{"formula": "hexagonal TaWN2", "sg": "P-6m2", "case": "V_W^0, calculated in a cell of 36 atoms", "xc": "DFT (PBE)", "density of states N(E) averaged over approximately EF ± 0.4 eV [states/eV per atom]": 0.192}
{"formula": "BaRh2AsP", "sg": "I4mm", "case": "neutral Ba vacancy, 25-atom cell", "xc": "DFT (PBEsol)", "mean outward displacement of first-shell atoms from the defect site [Å]": -0.026, "greatest distance moved by any host atom [Å]": 0.187}
{"formula": "cubic AlNaKCsH6", "sg": "F-43m", "xc": "DFT (LDA)", "mh* (harmonic average over directions) [m0]": 0.351, "Hill shear modulus [GPa]": 19.40, "Young's modulus E in the Hill approximation [GPa]": 49.03, "max. Γ phonon freq. (computed cell) [cm⁻¹]": 1530, "alloy formation enthalpy from the Fm-3m parent compounds Cs2NaAlH6 and K2NaAlH6 [meV per atom]": 14.26, "Poisson's ratio from the Hill-averaged bulk and shear moduli": 0.264}
{"formula": "cubic AlMoTi2(110) surface", "sg": "Fm-3m", "case": "thickness t = 4.4 Å", "xc": "DFT (PBE)", "electron work function [eV]": 4.18}
{"formula": "trigonal SnAuAg2", "sg": "P3m1", "case": "Cd_Ag (next to 9 Ag and 3 Sn), 12.5% Cd substitution", "xc": "DFT (PBE)", "remark": "doubtful", "density of states N(E) averaged over approximately EF ± 0.4 eV [states/eV per atom]": 0.352}
{"formula": "monoclinic Zn4SSeTe2", "sg": "Pm", "xc": "DFT (PBEsol)", "mean Zn–neighbor distance (4 nearest neighbors) [Å]": 2.509}
{"formula": "scheelite-type PbWO4", "sg": "I41/a", "xc": "DFT (PBE)", "remark": "doubtful: it includes the strain energy of another functional's geometry", "formation energy [eV per atom]": -1.92, "expt.": "formation enthalpy -1121 kJ/mol, or -1.936 eV/atom (tetragonal)"}
{"formula": "AlGaCO", "sg": "Pm", "xc": "r2SCAN+D3(BJ)", "remark": "doubtful: it includes the strain energy of another functional's geometry", "formation energy [eV per atom]": -0.96}
{"formula": "MnFe2Ni9", "sg": "P2/m", "xc": "DFT (PBE)", "unit-cell parameter a [Å]": 5.024, "cell length b [Å]": 3.554, "unit-cell edge length c [Å]": 7.940}
{"formula": "tetragonal Al3CoTi2", "sg": "P4mm", "xc": "RPBE", "density of states N(E) averaged over approximately EF ± 0.2 eV [states/eV per atom]": 0.812}
{"formula": "trigonal GeSi15", "sg": "P3m1", "case": "P_Si (site 1 of 15), on 1 of 45 sublattice sites", "xc": "DFT (PBEsol)", "ΔE_sub [eV]": 0.20}
{"formula": "HfNbCN", "sg": "R3m", "case": "neutral O interstitial, 28-atom cell, from the pure elements", "xc": "MACE-MPA-0 (machine-learned potential)", "formation energy E_f [eV]": 0.09}
{"formula": "GaAs", "xc": "HSE06@PBE", "computed Eg [eV]": 0.77, "expt.": "band gap 1.42 eV (sphalerite, 298 K)"}
{"formula": "tetragonal Al4NiCo2Ir", "sg": "P4/mmm", "case": "Fe_Ni, on 1 of 4 sublattice sites", "xc": "DFT (PBEsol)", "remark": "doubtful", "total spin moment ms of the cell [μ_B]": 1.491}
{"formula": "ferroelectric LiTaO3", "sg": "R3c", "xc": "DFT (r2SCAN)", "computed widest DOS gap near the Fermi level EF [eV]": 4.361, "computed HOMO-LUMO energy gap ΔEHL [eV]": 4.361, "expt.": "band gap 4.71 eV (UV absorption edge)"}
{"formula": "CaF2-type Al2Pt", "case": "V_Pt^0, supercell size: 48 atoms, chemical potential limit: Al-rich", "xc": "PET-OMAD-S (machine-learned potential)", "formation energy E_f [eV]": 0.98}
{"formula": "orthorhombic CuBa2O3", "sg": "Immm", "case": "V_Ba^0, calculated in a cell of 30 atoms", "xc": "vdW-DF-cx", "density of states N(E) averaged over approximately EF ± 0.4 eV [states/eV per atom]": 0.245}
{"formula": "rhombohedral NbTiC2", "sg": "R-3m", "xc": "rSCAN", "density of states N(E) averaged over approximately EF ± 0.4 eV [states/eV per atom]": 0.299}
{"formula": "cubic ScN(110) surface", "case": "thickness t = 4.7 Å", "xc": "revPBE", "density of states N(E) averaged over approximately EF ± 0.2 eV [states/eV per atom]": 0.284}
{"formula": "monoclinic SrBa2Si6(010) surface", "sg": "C2/m", "case": "thickness t = 4.0 Å", "xc": "r2SCAN+D4+SOC", "remark": "doubtful: it includes the strain energy of another functional's geometry", "surface energy γ [J/m^2]": 0.72}
{"formula": "hexagonal Ga2TeSe", "sg": "P6_3mc", "case": "ultrathin sheet, N = 3 layers", "xc": "PET-MAD-S 1.6+D3(BJ) (machine-learned potential)", "energy of cleavage [J/m^2]": 0.30}
{"formula": "monoclinic PtNi2CoHf2Si4", "sg": "Cm", "xc": "DFT (PBEsol)", "density [g cm⁻³]": 10.13, "nearest-neighbor distance averaged over all atoms [Å]": 2.371, "unit-cell parameter a [Å]": 10.50, "cell length b [Å]": 3.749, "unit-cell edge length c [Å]": 7.491, "β (conventional cell) [degrees]": 110.9}
{"formula": "anatase-type ZrO2", "case": "P_O, on 1 of 20 sublattice sites", "xc": "DFT (PBEsol)", "remark": "doubtful", "computed widest DOS gap near the Fermi level EF [eV]": 1.179, "expt.": "undoped ZrO2 (phase not stated): band gap 5.8 eV (indirect)"}
{"formula": "monoclinic YLaLu2B16", "sg": "Pm", "xc": "MACE-MPA-0 (machine-learned potential)", "average volume per atom [Å³ per atom]": 10.2}